According to DFT (PBEsol), HfTiO4 [I-4m2] (-0.8% biaxial strain in the (001) plane) (remark: without LO-TO splitting) has a highest zone-center phonon of 699 cm⁻¹.

At the DFT (PBEsol) level, Sr2NCl [R-3m] (+1% biaxial strain in the (0001) plane) (remark: without LO-TO splitting) shows a highest zone-center phonon of 378 cm⁻¹.

At the SevenNet-l3i5 (machine-learned potential) level, the Mo-Sn compound MoSn₂ [No. 180] (+0.8% equibiaxial strain in (0001)) (remark: doubtful: it relaxed to a cell whose proportions differ from the given one's by over 8%; without LO-TO splitting) shows a highest zone-center phonon of 185 cm⁻¹.

In the lab, SrF2 (Fm-3m) shows a highest zone-centre phonon of 383 cm⁻¹ (fluorite, 300 K). At the DFT (PBEsol) level, fluorite-type strontium difluoride (remark: without LO-TO splitting) shows a highest zone-center phonon of 284 cm⁻¹.

At the DFT (PBEsol) level, Sn₂STe [No. 123] (remark: without LO-TO splitting) shows a highest zone-center phonon of 113 cm⁻¹.

In the lab, unstrained GaP (F-43m) shows a highest zone-centre phonon of 364.8 cm⁻¹ (far-infrared ellipsometry). According to PBE+D3, zinc-blende gallium(III) phosphide (uniaxial strain ∥ [110]: -1%) (remark: without LO-TO splitting) has a highest zone-center phonon of 354 cm⁻¹.

At the PET-OMat-S (machine-learned potential) level, the cesium sodium tin nitride CsNaSnN₂ [No. 115] (remark: without LO-TO splitting) shows a highest zone-center phonon of 464 cm⁻¹.

At the PET-OMat-S+D3(BJ) (machine-learned potential) level, Si₃Ge₃N₈ [No. 146] (remark: without LO-TO splitting) shows a highest zone-center phonon of 901 cm⁻¹.